First-principles data

At the HSE06 hybrid DFT level, As1 Ba2 Ca2 Li4 Sb3 in #8 shows a formation energy per atom of -1.10 eV per atom.
According to HSE06 hybrid DFT, Si1 Sr2 Zn1 in #38 has a V/N of 30.2 Å^3/atom.
At the HSE06 hybrid DFT level, Cu1 Ga1 Pd1 Ti1 in #216 shows a bulk elastic modulus of 158 GPa.
According to HSE06 hybrid DFT, Mg1 Ni2 Y2 in #71 (1.5 GPa) has a DOS within ~0.2 eV of EF of 0.548 states/eV per atom.
At the DFT (PBEsol) level, Mn1 Ni4 Pt1 in #65 ([100] axis strained uniaxially by -1.5%) shows a magnetic moment of 1.00 μ_B/atom.
According to vdW-DF3-opt2, Cd1 Ir1 Rh1 Ti1 in #216 has a V/N of 15.4 Å^3/atom.
At the rVV10 level, CS2 in R-3c (remark: without LO-TO splitting) shows a top zone-centre optical mode of 1518 cm^-1. As measured, CS2 (Cmce) has a highest zone-centre phonon of 1530 cm⁻¹ (ATR infrared).
At the DFT (PBEsol) level, Sc2InAl3N6 in P-3m1 shows a formation energy per atom of -1.28 eV per atom.
According to PET-OMat-S (machine-learned potential), Pt1 Ta2 in #140 has a second-order elastic constant C44 of 97.49 GPa, a Hill-averaged Poisson ratio of 0.316, an isotropic aggregate VP of 4.530 km s⁻¹, a polycrystalline shear wave velocity of 2.350 km s⁻¹ and a θD from elastic constants of 300.3 K.
At the PET-MAD-S 1.6 (machine-learned potential) level, Al1 Ta2 in #69 shows a formation energy per atom of -0.22 eV per atom. Experimentally, Al1 Ta2 (P42/mnm) has a formation enthalpy of -34.2 kJ/mol (298 K, Knudsen effusion mass spectrometry).
At the DFT (PBEsol) level, Be1 Cu2 S4 Si1 in #121 shows a relative permittivity εr (electronic contribution, averaged over directions) of 7.510 and a static refractive index n(0) averaged over directions of 2.740.
According to DFT (PBEsol), Ba3In2As3P in C2 (remark: without LO-TO splitting) has a top zone-centre optical mode of 295 cm^-1.
According to r2SCAN meta-GGA, S1 Sn1 Te2 Tl2 in #156 has a calculated VBM–CBM gap of 0.00 eV.
At the r2SCAN meta-GGA level, C2 Ta1 V2 in #166 shows a V/N of 11.1 Å^3/atom.
According to DFT (PBEsol), Al1 As1 N1 Sc1 in #160 has a lowest q = 0 optical phonon frequency ν_opt (minus sign if imaginary) of 18.76 cm^-1.
According to DFT (PBEsol), Cd2Si2BiAs3 in C2 has a V/N of 25.7 Å^3/atom.